First-principles data

Bi2OS2 (C2/m) by strained cells' levels (r2SCAN, without spin-orbit coupling) -> deformation potential Ξ of the conduction band 2.9 eV
Nb3Se2 (I4/mmm) by rev-vdW-DF2 -> volume 19 Å^3/atom
In6PtGe2O9 (Fm-3m), donors: 40, acceptors: 10, bias: 0.3, permittivity: 13.4 by HSE06 with spin-orbit coupling -> computed minimum direct gap minus fundamental gap 0.08 eV, electron density-of-states effective mass on the n side 0.83 mₑ
In4RhNiLu3 (P-6), (21-30) slab, spin polarisation off by r2SCAN+rVV10 -> surface energy γ 1.6 J m⁻²
Ta2N (P-31m) by r2SCAN+rVV10 -> enthalpy of formation -1.1 eV/atom [observed: formation enthalpy -270.7 kJ/mol (298.15 K, combustion bomb calorimetry)]
Lu2SeS2 (Immm) by HSE06+D3 -> computed minimum direct band gap 3.16 eV, crystallographic density Dx 6.62 g/cm^3, energy relative to competing phases 31 meV per atom
AlBN2 (Pmc21) by HSE -> κ_lat (a axis, 300 K, HSE06 BTE) 75.80 W/mK, phononic thermal conductivity κph parallel to the crystallographic b axis at 300 K from the BTE at the HSE06 level 79.33 W/mK, lattice part of the thermal conductivity parallel to c at 300 K (Boltzmann transport theory, HSE06 hybrid DFT) 80.36 W/mK, κ-weighted median phonon MFP (HSE06, BTE, 300 K) 152.2 nm, mean lattice contribution to the thermal conductivity at 300 K with all elements monoisotopic (Boltzmann equation, HSE06) 79.61 W/mK, 4ph share of the total scattering rate of heat-carrying phonons at 300 K (HSE06 phonon BTE) 1.9 %
BaRhPb (Pnma) by r2SCAN+rVV10, with independent particles -> film k at 248 nm 1.99, film refractive index at 248 nm 1.52
Bi3Sb2Te2 (C2/m) by r2SCAN+rVV10 -> shear modulus 13 GPa, Young's modulus 34 GPa
chalcopyrite GaAgS2 by r²SCAN -> highest principal lattice thermal conductivity (LTC) at 300 K from an r2SCAN phonon BTE calculation 1.07 W/mK
MgCaS2 (R-3m) by HSE -> computed minimum direct band gap 4.68 eV, crystallographic density Dx 2.63 g/cm^3, energy relative to competing phases 30 meV per atom
Zn2HgSe3 (Imm2), temperature: 300, bands: hse06, carriers: holes, doping: 19 by strained cells' stresses (r2SCAN) -> longitudinal elastic stiffness given to AMSET 91 GPa